Calculated properties

- Ca6PdAg5 [#65]: r2SCAN absorption cross section per unit volume of a small sphere in water from 400 to 700 nm 47 μm²/μm³, absorption cross section per unit volume of a small sphere in water from 700 to 1350 nm 6.2 μm²/μm³
- MnSc2Se4 [#227]: r2SCAN density-of-states mass of conduction electrons 0.62 mₑ, 300 K effective density of conduction-band states NC 1.2e+19 cm^-3, energy offset of the next same-spin conduction band 0.15 eV, hole effective mass mh* 0.85 mₑ, valence-band density-of-states effective mass 1.3 mₑ, effective DOS Nv (T = 300 K) 3.6e+19 cm^-3
- ZrFe4In [#216]: r2SCAN CIE L* 80, colour parameter a* 3, yellowness (b*) 7, C* 7
- SrSnOTe [#57]: r²SCAN+rVV10 average volume per atom 27.6 Å³/atom
- Sr2Cu(AsO4)2 [#12]: r2SCAN net spin moment 0.00 μB/atom
- ordered LaGa0.5Al0.5 [#38]: r2SCAN closest Ga–Al contact distance 2.62 angstrom, closest La–Ga contact distance 3.27 angstrom, closest La–Al contact distance 3.29 angstrom
- Na5TbW4O16 [I41/a]: r²SCAN shifted to the HSE06 gap (remark: 4f levels left out) photon energy hν at the 1 per micron onset of direct absorption 6.31 eV, computed onset energy in excess of the band gap Eg 0.11 eV, photon energy hν at the 10 per micron onset of direct absorption 6.40 eV, 589 nm absorption coefficient due to k-conserving transitions 0.00 per μm, theoretical maximum power conversion efficiency of a 0.5 μm thick solar cell from direct absorption 0.0 %
- BaGeO3 (barium germanate) [#15]: r2SCAN closest Ge–O contact distance 1.71 angstrom, closest Ba–O contact distance 2.64 angstrom
- FrTlMnCl4 [#11]: r²SCAN+U+rVV10 average atomic basin volume of francium from Bader analysis 42.5 Å3, average atomic basin volume of thallium from Bader analysis 30.6 Å3, average atomic basin volume of manganese from Bader analysis 13.2 Å3, average atomic basin volume of chlorine from Bader analysis 33.0 Å3
- TiTaSnC [#187]: r2SCAN unscreened free-carrier plasma energy ħω_p 4.85 eV, minimum unscreened plasma energy over polarizations 2.97 eV, lowest plasmon frequency 18.71 eV, solar-weighted absorptance of an optically thick sample 43 %, luminous transmittance of a 10 nm thick film 30 %, hyperbolic spectral bandwidth Δ(ħω) 0.00 eV
- C24H46Cl2P2Pd [#2]: r2SCAN r²SCAN bandgap excluding SOC 2.98 eV
- Li2V(CO3)(PO4) [P21]: r²SCAN+U closest C–O contact distance 1.25 angstrom, closest P–O contact distance 1.52 angstrom, closest Li–O contact distance 1.89 angstrom, closest V–O contact distance 1.94 angstrom
- Cs3VBr6 [#167]: r²SCAN+U+rVV10 shifted to the HSE06 gap ordinary refractive index at 589 nm 1.77, nc(589 nm) 1.76
- quadruple perovskite LaCu3Fe4O12: HSE06 maximum absolute site-projected moment within Fe spheres 3.99 Bohr magnetons; vs measured: ordered moment = 4 μB (for Fe, 50 K, neutron powder diffraction)
- LaRhPdAu [#47]: r2SCAN rigidity modulus 44.4 GPa, Young's modulus 119 GPa, Poisson's coefficient ν 0.34, density 12 g/cm^3, hydrostatic bulk modulus 125 GPa, universal elastic anisotropy index 0.15
- Y2IrInC [#123]: r2SCAN avg. Im ε_inter for λ from 800 to 2500 nm 25
- Bi2GeSe4 [#166]: r²SCAN shifted to the HSE06 gap+SOC computed onset energy in excess of the band gap Eg 0.16 eV, photon energy hν at the 10 per micron onset of direct absorption 1.14 eV, 589 nm absorption coefficient due to k-conserving transitions 63 per μm, theoretical maximum power conversion efficiency of a 0.5 μm thick solar cell from direct absorption 7.9 %
- CuAuS4 [P2/c]: r2SCAN band-gap shift per unit pressure -45.3 meV/GPa, computed band-gap deformation potential dE_g/d ln V 2.08 eV, computed aV (lowest direct gap) 1.63 eV, hydrostatic bulk modulus 45.9 GPa
- Ag5Ni2F12 [#12]: r²SCAN+U K/G 4.00, longitudinal wave velocity 3.58 km/s, S-wave velocity VS 1.55 km/s, average elastic wave velocity vm 1.75 km/s, Debye temperature θD 217 K, minimal lattice thermal conductivity (k_min) 0.65 W m-1 K-1
- Rb4PtSi2O7 [#2]: r2SCAN closest Si–O contact distance 1.59 angstrom, closest Pt–O contact distance 2.06 angstrom, closest Rb–O contact distance 2.80 angstrom
- Cs3Hg2PdF9 [#164]: r²SCAN shifted to the HSE06 gap refractive index n (λ → ∞) 1.74, ε_inf 3.02, index of refraction n for 589 nm light 1.80, birefringence in the long-wavelength limit 0.030, birefringence value (Δn) at λ = 589 nm 0.056, photon energy hν at the 1 per micron onset of direct absorption 3.05 eV
- RhIr2Pt2 [#12]: r2SCAN shortest Ir–Ir distance 2.70 angstrom, closest Rh–Ir contact distance 2.71 angstrom, closest Ir–Pt contact distance 2.72 angstrom
- NiIr2Ge4 [#12]: r2SCAN principal EFG component Vzz at the Ni site -2.83 ×10²¹ V/m², asymmetry parameter η of the Ni EFG tensor 0.72, Ni quadrupolar coupling constant CQ (absolute value) 11.1 MHz, frequency of the uppermost Ni NQR line 5.99 MHz
- Y3Cu2Zn [P4/mmm]: r2SCAN mean net atomic charge of Y from Bader analysis 1.50 e, mean net atomic charge of Cu from Bader analysis -1.53 e, mean net atomic charge of Zn from Bader analysis -1.42 e